DFT results

| formula | symmetry | system | method | result | measured |
|---|---|---|---|---|---|
| α-cristobalite-like carbon dioxide | P41212, #92 | - | DFT-PBE | density 3.111 g/cm³; mean distance to the nearest neighbour 1.380 Å; lattice constant a 4.075 Å; lattice constant c 5.659 Å; mean distance from the C site to its 4 nearest neighbours 1.405 Å | CO2 (solid, Pa-3): density = 1.56 g/cm³ (solid) |
| Hg3SSeTe | P3m1 | - | DFT (r2SCAN) | density 7.654 g/cm³; mean distance to the nearest neighbour 2.671 Å; lattice constant a 4.409 Å; lattice constant c 21.66 Å; mean distance from the Hg site to its 4 nearest neighbours 2.707 Å | - |
| Cd2SeTe | R-3m | - | DFT-PBE | density 6.900 g/cm³; mean distance to the nearest neighbour 2.928 Å; lattice constant a 4.161 Å; mean distance from the Cd site to its 6 nearest neighbours 2.963 Å | - |
| KScSn2O6 | Amm2, #38 | - | DFT (r2SCAN) | density 5.219 g/cm³; mean distance to the nearest neighbour 2.094 Å; lattice constant a 8.048 Å; lattice constant b 5.641 Å; lattice constant c 5.852 Å; mean distance from the Sn site to its 6 nearest neighbours 2.049 Å | - |
| YbSiCO | P3m1, #156 | - | DFT-PBEsol | density 6.390 g/cm³; mean distance to the nearest neighbour 1.944 Å; lattice constant a 3.440 Å; lattice constant c 5.809 Å; mean distance from the Yb site to its 4 nearest neighbours 2.282 Å | - |
| NaAuB2Te4 | I422, #97 | - | DFT-PBEsol | density 7.064 g/cm³; mean distance to the nearest neighbour 2.454 Å; lattice constant a 7.686 Å; lattice constant c 5.985 Å; mean distance from the Au site to its 10 nearest neighbours 3.207 Å | - |
| ilmenite-type ZnSnO3 | R-3 | - | DFT-PBEsol | density 6.729 g/cm³; mean distance to the nearest neighbour 2.033 Å; lattice constant a 5.315 Å; lattice constant c 14.04 Å; shortest distance from Sn to another atom 2.049 Å | a = 5.284, c = 14.091 Å (powder, X-ray diffraction) |
| ordered Si0.5Ge0.5O2 | I-4m2, #119 | - | DFT-PBE | density 4.597 g/cm³; mean distance to the nearest neighbour 1.814 Å; lattice constant a 3.651 Å; lattice constant c 8.930 Å; mean distance from the Si site to its 6 nearest neighbours 1.824 Å | - |
| CaCdIn10 | P6/mmm, #191 | - | DFT-PBE | density 5.986 g/cm³; mean distance to the nearest neighbour 3.239 Å; lattice constant a 6.258 Å; lattice constant c 10.64 Å; mean distance from the In site to its first shell of neighbours 3.187 Å | - |
| cubic perovskite barium iridate | - | - | DFT-PBE | density 9.224 g/cm³; mean distance to the nearest neighbour 2.210 Å; lattice constant a 4.081 Å; mean distance from the Ir site to its 6 nearest neighbours 2.040 Å | a = 4.101 Å (diffraction); BaIrO3 (9R, C2/m): density = 8.84 g/cm³ (crystallographic density) |
| BP | Fmm2 | - | rev-vdW-DF2 | density 2.118 g/cm³; mean distance to the nearest neighbour 1.852 Å; lattice constant a 3.214 Å; lattice constant b 7.346 Å; lattice constant c 5.552 Å; mean distance from the P site to its 3 nearest neighbours 1.853 Å | BP (sphalerite, F-43m): density = 2.97 g/cm³ (theoretical (X-ray) density) |
| InAgOTe | P3m1, #156 | - | DFT-PBEsol | density 6.876 g/cm³; mean distance to the nearest neighbour 2.356 Å; lattice constant a 3.705 Å; lattice constant c 7.441 Å; mean distance from the In site to its 3 nearest neighbours 2.195 Å | - |
| WSi | P-6m2 | - | DFT-PBE | density 11.69 g/cm³; mean distance to the nearest neighbour 2.527 Å; lattice constant a 3.144 Å; lattice constant c 3.515 Å; mean distance from the Si site to its 6 nearest neighbours 2.527 Å | - |
| ruthenium metal | Fm-3m, #225 | at 4 GPa | DFT-PBEsol | density 12.69 g/cm³; mean distance to the nearest neighbour 2.655 Å; shortest distance from Ru to another atom 2.655 Å | Ru (hcp, P63/mmc) at ambient pressure: density = 12.41 g/cm³ (298 K) |
| BiSb3S6 | R3m, #160 | - | PBE+D3(BJ) | density 5.292 g/cm³; mean distance to the nearest neighbour 2.720 Å; lattice constant a 3.912 Å; lattice constant c 54.46 Å; mean distance from the S site to its first shell of neighbours 2.787 Å | - |
| rocksalt magnesium sulphide | - | - | DFT-PBE | density 2.628 g/cm³; mean distance to the nearest neighbour 2.611 Å; lattice constant a 5.223 Å; mean distance from the S site to its 6 nearest neighbours 2.611 Å | density = 2.68 g/cm³ (cubic, theoretical density), a = 5.2 Å (298 K, X-ray powder diffraction) |
| Zr2TiMoSi8 | P2, #3 | - | DFT-PBEsol | density 5.137 g/cm³; mean distance to the nearest neighbour 2.541 Å; lattice constant a 4.853 Å; lattice constant b 8.695 Å; lattice constant c 4.854 Å; β of the conventional cell 119.6 ° | - |
| CoNiSn2 | Pmma | - | DFT (r2SCAN) | density 8.607 g/cm³; mean distance to the nearest neighbour 2.536 Å; lattice constant a 4.926 Å; lattice constant b 4.020 Å; lattice constant c 6.918 Å; mean distance from the Sn site to its first shell of neighbours 2.730 Å | - |
| Ba2ZrTiO6 | P4mm, #99 | started as Cm | DFT-PBE | density 5.947 g/cm³; mean distance to the nearest neighbour 2.154 Å; lattice constant a 5.797 Å; lattice constant c 4.235 Å; shortest distance from Ti to another atom 1.806 Å | - |
| NdCoB2 | Pmn21 | - | DFT-PBE | density 7.348 g/cm³; mean distance to the nearest neighbour 2.052 Å; lattice constant a 3.083 Å; lattice constant b 5.331 Å; lattice constant c 6.181 Å; mean distance from the Nd site to its 7 nearest neighbours 2.894 Å | - |
| CuAu-ordered In0.5Ga0.5Sb | - | - | DFT-PBE | density 5.353 g/cm³; mean distance to the nearest neighbour 2.753 Å; lattice constant a 4.540 Å; lattice constant c 6.443 Å; mean distance from the Sb site to its 4 nearest neighbours 2.785 Å | - |
| AgSn2 | Fm-3m, #225 | - | DFT-PBEsol | density 7.702 g/cm³; mean distance to the nearest neighbour 2.892 Å; lattice constant a 6.678 Å; mean distance from the Ag site to its 8 nearest neighbours 2.892 Å | - |
| ordered SnS0.125Se0.875 | Cm, #8 | - | rev-vdW-DF2 | density 5.912 g/cm³; mean distance to the nearest neighbour 2.753 Å; lattice constant a 8.904 Å; lattice constant b 8.352 Å; lattice constant c 11.59 Å; β of the conventional cell 90.04 ° | - |
| Pb2HfTiO6 | Amm2, #38 | - | DFT-PBEsol | density 9.247 g/cm³; mean distance to the nearest neighbour 2.041 Å; lattice constant a 4.018 Å; lattice constant b 7.986 Å; lattice constant c 8.247 Å; mean distance from the Hf site to its 6 nearest neighbours 2.069 Å | - |
| MnPtPdNi | Pmmm, #47 | - | DFT-PBEsol | density 13.03 g/cm³; mean distance to the nearest neighbour 2.633 Å; lattice constant a 3.657 Å; lattice constant b 3.789 Å; lattice constant c 3.817 Å; mean distance from the Mn site to its 12 nearest neighbours 2.655 Å | - |
| perovskite rubidium cobalt fluoride | - | - | DFT-PBEsol | density 4.936 g/cm³; mean distance to the nearest neighbour 2.207 Å; lattice constant a 4.077 Å; mean distance from the Co site to its 6 nearest neighbours 2.038 Å | density = 4.76 g/cm³ (perovskite), a = 4.127 Å |
| zirconium monocarbide | R3m, #160 | - | rev-vdW-DF2 | density 6.426 g/cm³; mean distance to the nearest neighbour 2.348 Å; lattice constant a 3.294 Å; lattice constant c 17.04 Å; mean distance from the Zr site to its 3 nearest neighbours 2.336 Å | ZrC (Fm-3m): density = 6.7 g/cm³ (theoretical density) |
| Zr3As | P63/mmc, #194 | - | DFT (r2SCAN) | density 7.182 g/cm³; mean distance to the nearest neighbour 3.004 Å; lattice constant a 6.056 Å; lattice constant c 5.074 Å; mean distance from the As site to its 12 nearest neighbours 3.049 Å | - |
| Pb3HfTi2O9 | Pm, #6 | - | DFT-PBEsol | density 8.860 g/cm³; mean distance to the nearest neighbour 2.027 Å; lattice constant a 5.729 Å; lattice constant b 3.973 Å; lattice constant c 8.914 Å; β of the conventional cell 106.2 ° | - |
| Pb2NbSnO6 | P4mm, #99 | - | DFT-PBEsol | density 8.277 g/cm³; mean distance to the nearest neighbour 2.097 Å; lattice constant a 4.029 Å; lattice constant c 8.924 Å; mean distance from the Nb site to its 6 nearest neighbours 2.031 Å | - |
| VMn2Sn | Fm-3m, #225 | - | DFT-PBEsol | density 8.858 g/cm³; mean distance to the nearest neighbour 2.572 Å; lattice constant a 5.940 Å; mean distance from the Sn site to its 8 nearest neighbours 2.572 Å | - |
| Na2YTe2F | Cmmm | - | DFT-PBE | density 3.906 g/cm³; mean distance to the nearest neighbour 2.740 Å; lattice constant a 8.371 Å; lattice constant b 9.195 Å; lattice constant c 4.519 Å; mean distance from the Y site to its 2 nearest neighbours 2.259 Å | - |